Computed values

InGa<sub>3</sub>P<sub>3</sub>Bi (#160); rMGGAC; density of states N(E) averaged over approximately E<sub>F</sub> ± 0.2 eV 0.021 states/eV per atom
Ba2ZnF6 (P-3m1); r²SCAN; static relative permittivity 13.2
Ga<sub>2</sub>Au<sub>2</sub>P<sub>2</sub>SbAs (#3); PET-OMAD-S (machine-learned potential); enthalpy of formation -0.03 eV/atom
alpha-cristobalite GeO2 (P41212), -1.5% biaxial strain in the (100) plane; GGA-PBEsol; static relative permittivity 5.8 [experiment: unstrained GeO2 (P42/mnm): static permittivity 14.5 (single crystal, in the basal plane, infrared reflectance)]
BeCsAs (#187); r²SCAN; calculated energy gap 1.05 eV
CaPdF6 (Fm-3m); GGA-PBEsol; enthalpy of formation -2.30 eV/atom
dilithium oxide (Li<sub>2</sub>O) (#136), -2.4% (110) biaxial strain; r2SCAN+D3(BJ)-ATM (remark: without LO-TO splitting); highest-frequency Γ mode without LO–TO splitting 769 1/cm [experiment: unstrained Li2O (antifluorite, Fm-3m): highest zone-centre phonon 520 cm⁻¹ (powder, Raman spectroscopy)]
CuTi<sub>5</sub> (#123); GGA-PBEsol; calculated energy gap 0.00 eV
WCo (#221), using the CoFe cell parameters; HSE12s; calculated energy gap 0.00 eV
ordered Mg<sub>0.75</sub>Cd<sub>0.25</sub>Te (#215), at 1 GPa; GGA-PBEsol; mean atomic volume 32.8 Å3/atom
ScRbTeSe (#1); r²SCAN; mean atomic volume 31.0 Å3/atom
CuGdOSe (#129), +0.75% uniaxial strain parallel to [100]; GGA-PBEsol; lowest zone-center optical phonon frequency (negative if imaginary) 58.70 1/cm
Pd5Al7 (I4mm); r²SCAN; lowest zone-center optical phonon frequency (negative if imaginary) 110.1 1/cm
ordered ZnSe<sub>0.8</sub>Te<sub>0.2</sub> (#119), -1% (100) biaxial strain; HSE; unit-cell parameter c 28.60 Å; density 5.337 g/cm^3; ⟨d<sub>NN</sub>⟩ 2.481 Å; shortest Te–neighbor distance in the first coordination shell 2.601 Å; first-shell Te bond distance (max.) 2.608 Å; ε<sub>zz</sub> (z normal to the (100) plane) 0.737 %
AlAuS<sub>2</sub> (#140); r²SCAN; density 6.135 g/cm^3; ⟨d<sub>NN</sub>⟩ 2.376 Å; a-axis lattice constant 7.204 Å; unit-cell parameter c 6.009 Å; average of the 6 shortest interatomic distances from the Au site 2.790 Å
SrHfF6 (Fm-3m); GGA-PBEsol (remark: doubtful: two programs disagree under PBEsol); enthalpy of formation -3.86 eV/atom
SnAu<sub>2</sub>Ti (#123); LDA; density of states N(E) averaged over approximately E<sub>F</sub> ± 0.2 eV 0.665 states/eV per atom; ⟨v<sub>F</sub>⟩ 3.911 10⁵ m/s
BiCa<sub>2</sub>Sb<sub>2</sub> (#71); MACE-MPA-0 (machine-learned potential) (remark: without LO-TO splitting); highest-frequency Γ mode without LO–TO splitting 154 1/cm
K2CdO2 (I4/mmm); LDA; mean atomic volume 19.4 Å3/atom [experiment: K2CdO2 (Pbcn): volume 19.20 Å³/atom (diffraction)]
La<sub>2</sub>SeF<sub>2</sub>Cl<sub>2</sub> (#166), uniaxial strain ∥ [1-100]: +2.4%, transverse dimensions constant; r2SCAN+D3(BJ); ⟨d<sub>NN</sub>⟩ 2.697 Å; shortest La–neighbor distance in the first coordination shell 2.437 Å; first-shell La bond distance (max.) 2.478 Å
Sr<sub>3</sub>SSe<sub>2</sub> (#164); r²SCAN; a-axis lattice constant 4.380 Å; unit-cell parameter c 10.74 Å; density 4.214 g/cm^3; ⟨d<sub>NN</sub>⟩ 3.087 Å; shortest S–neighbor distance in the first coordination shell 3.054 Å; first-shell S bond distance (max.) 3.054 Å
VSeBr (P21/m); rVV10 (remark: without LO-TO splitting); highest-frequency Γ mode without LO–TO splitting 313 1/cm
HfZnCu<sub>2</sub>S<sub>4</sub> (#121), +0.8% (001) biaxial strain; GGA-PBEsol; lowest zone-center optical phonon frequency (negative if imaginary) 60.50 1/cm
ordered Ba<sub>0.5</sub>Sr<sub>1.5</sub>Zn (#99); HSE; lowest zone-center optical phonon frequency (negative if imaginary) 30.40 1/cm